formula  space group  case  theory  remark  result  experiment
YbPb3  Pm-3m  -  r²SCAN  -  volume 28.8 Å³ per atom  volume = 28.82 Å³/atom (diffraction)
CoPt2Ni(11-20) surface  R-3m  film thickness 12.0 Å  GGA-PBEsol  -  electron work function 4.99 eV  -
Li2Ga2S2TeSe  P1  -  GGA-PBEsol  -  mixing energy relative to LiGaSTe and LiGaSSe in the Cc structure 4.098 meV atom⁻¹  -
RuCo2Ni3Al6  I4mm  neutral nickel vacancy (V_Ni) (site 2 of 3), 24-atom cell, μi = μi(pure element)  r²SCAN  -  formation energy 1.66 eV  -
fergusonite YNbO4  C2/c  Zn substituting for Nb, 1 in 4  HSE  -  computed widest band gap in the vicinity of the Fermi level 2.678 eV; computed electronic gap between occupied and empty levels 0.612 eV; M_tot per cell 3 μ_B; largest single-site spin moment (m_max) 0.846 μ_B  undoped YNbO4 (C2/c): band gap = 4.1 eV (powder, absorption edge and luminescence excitation)
GaAl4Se7  Pmn2_1  neutral aluminum vacancy (V_Al) (site 1 of 2), 24-atom cell, μi = μi(pure element)  r2SCAN+SOC  doubtful: it includes the strain energy of another functional's geometry  formation energy 3.09 eV  -
iridium monosilicide (IrSi)  P2_1/c  (100) surface, film thickness 8.4 Å  r2SCAN+rVV10  -  electron work function 5.11 eV  IrSi (Pnma): work function = 5.08 eV (photoemission in UHV)
Ni3PdGe4  Cc  -  r²SCAN  -  mean Ni–neighbor distance (10 nearest neighbors) 2.601 Å; mean Pd–neighbor distance (10 nearest neighbors) 2.640 Å  -
YNi6Ge6  P-31m  neutral germanium vacancy (V_Ge) (site 1 of 3), 39-atom cell, μi = μi(pure element)  HSE  doubtful: it includes the strain energy of another functional's geometry  formation energy 1.47 eV  -
Ba2YMoO6  Fm-3m  (110) surface, 5.9 Å film  BEEF-vdW  doubtful: it includes the strain energy of another functional's geometry  surface energy γ 1.20 J/m^2  -
V5B2Ge  Fmmm  zinc dopant on a germanium site (Zn_Ge), 1 out of 4  BLYP  -  average DOS within approximately ±0.4 eV of the Fermi level 0.596 states/eV per atom  -
GdPt2Ge2(100) surface  P4/nmm  film thickness 4.3 Å  HSE  -  spin polarization near the Fermi level 6.31 %; largest single-site spin moment (m_max) 7.061 μ_B  -
iridium monoboride (IrB)  Pnma  (010) surface, film thickness 7.6 Å  SCAN+rVV10  -  average DOS within approximately ±0.2 eV of the Fermi level 0.228 states/eV per atom  -
Ca2ZrPt3Ge4  P-4m2  -  GGA-PBEsol  -  average DOS within approximately ±0.4 eV of the Fermi level 0.449 states/eV per atom  -
Au8AgZn6  R-3  -  GGA-PBEsol  -  stiffness matrix element C33 199.5 GPa; stiffness matrix element C44 25.18 GPa; νH 0.388; aggregate compressional wave velocity VP 3.305 km/s; polycrystalline transverse sound velocity 1.416 km/s; Debye temperature from elastic wave velocities 186.0 K  -
potassium metatitanate (K2TiO3)  Cmcm  -  B3LYP  -  computed widest band gap in the vicinity of the Fermi level 5.489 eV; computed electronic gap between occupied and empty levels 5.489 eV  -
NiAuSnBi  P3m1  -  MACE-MPA-0 (machine-learned potential)  -  bulk modulus B 83 GPa  -
Mo5Al3  C2/c  titanium dopant on a molybdenum site (Ti_Mo) (14-fold site), 1 out of 20  BEEF-vdW  -  average DOS within approximately ±0.4 eV of the Fermi level 0.590 states/eV per atom  -
ordered Ta0.625Nb0.375C  P4/mmm  neutral tantalum vacancy (V_Ta) (site 2 of 2), 32-atom host supercell  r²SCAN  -  average DOS within approximately ±0.4 eV of the Fermi level 0.306 states/eV per atom  -
AgTeSe4(110) surface  P2/c  film thickness 7.9 Å  OFR2  doubtful: it includes the strain energy of another functional's geometry  surface energy γ 0.10 J/m^2  -
SnPt3S8  -  neutral tin antisite on the platinum site (Sn_Pt) (site 1 of 2) in a sheet, 36-atom host supercell  vdW-DF-cx  -  computed widest band gap in the vicinity of the Fermi level 1.597 eV; computed electronic gap between occupied and empty levels 1.597 eV  -
indium monoarsenide (InAs)  P4_2/mnm  (001) surface, film thickness 6.5 Å  PBEsol+D3(BJ)  doubtful: it includes the strain energy of another functional's geometry  surface energy γ 0.78 J/m^2  InAs (F-43m): surface energy = 0.43 J/m² (single crystal, (110) face, indentation)
ScPd2Cu  -  (100) thin film, t_film ≈ 10 Å, surface ∥ parent {110}_tet, Au replacing the outermost Cu  HSE  -  average DOS within approximately ±0.2 eV of the Fermi level 0.314 states/eV per atom  -
MnFeGa  I4mm  nickel dopant on an iron site (Ni_Fe), 11.1% Ni-doped  PBEsol+DMFT  -  largest paramagnetic-state d-shell local moment at long times 1.045 μ_B; maximum short-time (τ = 0) d-shell moment 2.294 μ_B  -